Simulation summary

1. La2NiSnO6 (space group P4/mmm), at 6 GPa: PBEsol length of lattice vector a 3.909 Å, lattice parameter c 7.894 Å, crystal density 7.586 g/cm³, nearest-neighbor distance averaged over all atoms 2.077 Å
2. Na3LiMn8O16 (space group Pm): PBE+U length of lattice vector a 8.959 Å, b lattice parameter 2.904 Å, lattice parameter c 11.28 Å, conventional-cell β 90.10 °
3. Sn2GeSi3N8 (space group Pm), -1% biaxial strain in the (010) plane: PBE length of lattice vector a 7.993 Å, b lattice parameter 3.128 Å, lattice parameter c 7.997 Å, crystal density 4.764 g/cm³, nearest-neighbor distance averaged over all atoms 1.794 Å, shortest N–neighbor distance in the first coordination shell 1.709 Å
4. AlBNAs (space group P3m1): rev-vdW-DF2 length of lattice vector a 2.646 Å, lattice parameter c 9.218 Å, crystal density 3.766 g/cm³, nearest-neighbor distance averaged over all atoms 2.087 Å
5. Te5Se7 (space group P1), +2% biaxial strain in the (001) plane: PBEsol length of lattice vector a 5.617 Å, b lattice parameter 8.368 Å, lattice parameter c 8.173 Å, crystal density 5.990 g/cm³, nearest-neighbor distance averaged over all atoms 2.566 Å, shortest Se–neighbor distance in the first coordination shell 2.470 Å
6. ordered W0.5Mo0.5O3 (space group P4/nmm): PBEsol length of lattice vector a 5.287 Å, lattice parameter c 7.977 Å, crystal density 5.596 g/cm³, nearest-neighbor distance averaged over all atoms 1.810 Å
7. anatase TiO2 (space group I41/amd), +2% biaxial strain in the (001) plane: PBEsol length of lattice vector a 3.855 Å, lattice parameter c 9.297 Å, crystal density 3.840 g/cm³, nearest-neighbor distance averaged over all atoms 1.961 Å, shortest Ti–neighbor distance in the first coordination shell 1.961 Å, longest Ti–neighbour distance in the first coordination sphere 1.965 Å; vs observed: unstrained TiO2 (anatase, I41/amd): a = 3.784, c = 9.507 Å, density = 3.84 g/cm³ (theoretical density)
8. ordered Mg0.6Zn0.4O (space group R-3m): PBE length of lattice vector a 3.031 Å, lattice parameter c 37.09 Å, crystal density 4.788 g/cm³, nearest-neighbor distance averaged over all atoms 2.135 Å, shortest O–neighbor distance in the first coordination shell 2.119 Å, longest O–neighbour distance in the first coordination sphere 2.166 Å
9. YGe2SbTe5 (space group P3m1), at a pressure of 4 GPa: rev-vdW-DF2 length of lattice vector a 4.161 Å, lattice parameter c 16.79 Å, crystal density 6.553 g/cm³, nearest-neighbor distance averaged over all atoms 2.923 Å, shortest Te–neighbor distance in the first coordination shell 2.860 Å, longest Te–neighbour distance in the first coordination sphere 3.190 Å
10. FeRuBi2O6 (space group R3), -1% isotropic strain within the (0001) plane: PBEsol length of lattice vector a 5.562 Å, lattice parameter c 13.56 Å, crystal density 9.203 g/cm³, nearest-neighbor distance averaged over all atoms 2.061 Å, shortest Bi–neighbor distance in the first coordination shell 2.331 Å, longest Bi–neighbour distance in the first coordination sphere 2.408 Å
11. tetragonal lead titanium oxide: PBEsol length of lattice vector a 3.875 Å, lattice parameter c 4.191 Å, crystal density 7.996 g/cm³, nearest-neighbor distance averaged over all atoms 1.999 Å, shortest Pb nearest-neighbor distance 2.509 Å; vs observed: a = 3.905, c = 4.152 Å (tetragonal, 298 K), density = 7.9 g/cm³ (single crystal)
12. Ga2Pd2Sm (space group I4/mmm): PBE length of lattice vector a 4.256 Å, lattice parameter c 10.82 Å, crystal density 8.519 g/cm³, nearest-neighbor distance averaged over all atoms 2.689 Å, shortest Pd–neighbor distance in the first coordination shell 2.540 Å, longest Pd–neighbour distance in the first coordination sphere 2.540 Å; vs observed: a = 4.217, c = 10.414 Å (298 K, diffraction)